Computed values

With MACE-MPA-0 (machine-learned potential), we obtain for PtGe6S2Se5 [C2/m] (at 0.5 GPa) (remark: doubtful: it relaxed to a cell whose proportions differ from the given one's by over 8%) a volume of 23.5 A^3/atom.
With r²SCAN+rVV10, we obtain for Cr2TaMoC4 [P2/m] a volume of 9.9 A^3/atom.
Calculations on tetragonal tin titanium oxide Sn2TiO4 [#135] (uniaxially strained by +1.5% along [110]) with r²SCAN yield a volume of 15.6 A^3/atom.
With r²SCAN, we obtain for orthorhombic zirconium iridium silicide ZrIrSi [#62] a volume of 16.0 A^3/atom.
Calculations on orthorhombic TiIr2 intermetallic [#63] with GGA-PBEsol yield a volume of 14.4 A^3/atom.
With vdW-DF-C09, we obtain for L12 Pd3Sn [Pm-3m] (-1% biaxial strain in the (001) plane) a volume of 15.8 A^3/atom. In the lab, unstrained Pd3Sn (Pm-3m) shows a volume of 15.71 Å³/atom (diffraction).
Calculations on hexagonal tungsten monocarbide [#187] (biaxial ε_∥ = -1.5%, (11-20) plane) with PET-MAD-S 1.6 (machine-learned potential) yield a volume of 10.3 A^3/atom. When unstrained WC (P-6m2) is measured, the volume is 10.38 Å³/atom (300 K, diffraction).
With BEEF-vdW, we obtain for tetragonal Mg5Y intermetallic [#123] a volume of 24.2 A^3/atom.
Calculations on trigonal BaCuO6I [#162] with SevenNet-l3i5 (machine-learned potential) yield a volume of 16.0 A^3/atom.
Calculations on tetragonal scandium silver chromium oxide ScAgCr2O8 [#119] (under an applied pressure of 4 GPa) with r²SCAN yield a volume of 12.0 A^3/atom.
With PET-OMat-S (machine-learned potential), we obtain for Pb2GeCdTe4 [Cmmm] a volume of 32.0 A^3/atom.
Calculations on rhombohedral zinc aluminum bismuth oxide Zn2AlBiO6 [#146] with MACE-MPA-0 (machine-learned potential) yield a volume of 11.2 A^3/atom.